Calculations on Co2RhAl4 (space group R-3m) with PET-OMat-S (machine-learned potential) yield a B0 of 143 GPa. With PET-OMat-S (machine-learned potential), we obtain for Ga2Al2N3P (space group Cm) a B0 of 131 GPa. Calculations on WCu5 (space group P-62m) with PET-OMat-S (machine-learned potential) yield a B0 of 159 GPa. Calculations on AlCrNi2C (space group P4/mmm) with PBEsol yield a B0 of 222 GPa. Calculations on C11b NbSi2 (space group I4/mmm) with PET-OMat-S (machine-learned potential) yield a B0 of 158 GPa. Measurements on NbSi2 (P6222) find a bulk modulus of 191.5 GPa (single crystal, resonant ultrasound spectroscopy). Calculations on AlPGeS (space group P3m1) with r2SCAN+D3(BJ) yield a B0 of 38 GPa. Calculations on Mn3CoRuGe3 (space group P6322) with MACE-MPA-0 (machine-learned potential) yield a B0 of 140 GPa. Calculations on CsNa2TaSe4 (space group I-42m) with r2SCAN yield a B0 of 20 GPa. Calculations on BaFeMnP2 (space group I-4m2) with r2SCAN (remark: doubtful: this method may have relaxed the cell to another structure than the given one) yield a B0 of 58 GPa. With PET-OMat-S (machine-learned potential), we obtain for Ag4Au5Zn (space group P2/m) a B0 of 108 GPa. Calculations on ScSF (space group P4/nmm) with r2SCAN yield a B0 of 128 GPa. With PET-OMAD-S (machine-learned potential), we obtain for Li3PSSe3 (space group Cm) a B0 of 30 GPa.